Calculated properties

Within MACE-MPA-0 (machine-learned potential), tetragonal HfZrGe in P4/nmm, No. 129 is found to have a mean atomic volume of 19.9 Å³ per atom.
Within vdW-DF-cx, monoclinic Sr2PdSn3 in Cm, No. 8 (remark: doubtful: it includes the strain energy of another functional's geometry) is found to have a formation energy from the elements of -0.70 eV per atom.
Within DFT-HSE06, hexagonal SrRhZn in P-6m2, No. 187 is found to have a formation energy from the elements of -0.38 eV per atom.
monoclinic CsKH2S2 in Pm, No. 6 (under biaxial strain of -1% in the (100) plane) was studied in DFT-r2SCAN, where its mean atomic volume equals 27.5 Å³ per atom.
trigonal Ti3C2N in P-3m1, No. 164 ([1-100] axis strained uniaxially by +1.6%) was studied in DFT-r2SCAN, where its lattice parameter a equals 3.070 angstrom, its unit-cell parameter c equals 7.429 angstrom, its mass density equals 5.022 g/cm3, its average nearest-neighbor distance ⟨d_NN⟩ equals 2.134 angstrom, its d_min(N–first shell) equals 2.159 angstrom and its longest N–neighbour distance in the first coordination sphere equals 2.189 angstrom.
Within BEEF-vdW, monoclinic YScN2 in C2/m, No. 12 is found to have a theoretical lowest direct band-gap energy E_dir of 0.711 eV.
CrRh4CuGa2 in P4/mmm was studied in DFT-HSE06, where its N(E) within ~0.4 eV of E_F equals 0.272 states/eV per atom and its largest local magnetic moment (spin contribution) equals 3.043 Bohr magnetons.
Within DFT-HSE06, BaZrN2 in P4/nmm is found to have a theoretical band gap of 2.10 eV. When it is measured, the band gap is 1.97 eV (polycrystal, optical absorption edge).